{"formula": "hafnium(IV) oxide", "sg": "P4₂/nmc, No. 137", "case": "biaxial ε∥ = -2.4%, (001) plane", "measured": "unstrained HfO2 (phase not stated): static permittivity 25 (298 K)", "xc": "GGA-PBEsol", "static dielectric constant": 35.3}
{"formula": "CdZn₃S₄", "sg": "P3m1, No. 156", "xc": "GGA-PBE", "static dielectric constant": 9.6}
{"formula": "4H-zinc monosulfide", "case": "biaxial ε∥ = +1.2%, (0001) plane", "measured": "unstrained ZnS (F-43m): static permittivity 8.9 (300 K, oscillator fit to infrared reflectivity)", "xc": "GGA-PBE", "static dielectric constant": 9.6}
{"formula": "Ba₂ZrTiO₆", "sg": "P4mm, No. 99", "xc": "GGA-PBEsol", "static dielectric constant": 53.1}
{"formula": "Cd₂SSe", "sg": "R3m, No. 160", "xc": "GGA-PBE", "remark": "doubtful", "static dielectric constant": 11.7}
{"formula": "GeC₅", "sg": "P3m1, No. 156", "case": "biaxial ε∥ = -1.2%, (0001) plane", "xc": "GGA-PBEsol", "static dielectric constant": 8.3}
{"formula": "niningerite (magnesium monosulfide)", "case": "-1.5% axial strain in the [001] direction", "measured": "unstrained MgS (rock salt, Fm-3m): static permittivity 11", "xc": "GGA-PBEsol", "static dielectric constant": 14.4}
{"formula": "trigonal Se", "sg": "P3221", "case": "+1% biaxial strain in the (0001) plane", "measured": "unstrained Se (hexagonal, P3121): static permittivity 8.5 (300 K)", "xc": "PBE+D3(BJ)", "remark": "doubtful", "static dielectric constant": 23.8}